{"formula": "(112)-oriented tetragonal BeHgSiO4 surface", "sg": "I-4", "xc": "r²SCAN", "specific surface energy [J/m²]": 0.95}
{"formula": "(10-1)-oriented triclinic Lu7TlGe4O20 surface", "sg": "P-1", "xc": "r²SCAN", "specific surface energy [J/m²]": 0.89}
{"formula": "tetragonal Pt3Ho5", "sg": "P4/ncc", "xc": "PBEsol", "modulus of rigidity (G) [GPa]": 23, "E-modulus [GPa]": 64}
{"formula": "Ba3O2", "sg": "I41md", "xc": "r²SCAN+rVV10", "E_f [eV per atom]": -2.18}
{"formula": "ScRhO3", "sg": "Ibca", "xc": "HSE06", "calculated band gap Eg [eV]": 2.35}
{"formula": "(113)-oriented tetragonal SnAl4Sb2Te surface", "sg": "P-42m", "xc": "r²SCAN", "specific surface energy [J/m²]": 0.67}
{"formula": "cubic Al6Co17Fe9", "sg": "Fm-3m", "xc": "r²SCAN", "modulus of rigidity (G) [GPa]": 121, "E-modulus [GPa]": 302}
{"formula": "RbLiO", "sg": "P4/nmm", "xc": "optB86b-vdW", "cell volume per atom [Å^3/atom]": 15.3, "expt.": "RbLiO (Pnma): volume = 17.11 Å³/atom (diffraction)"}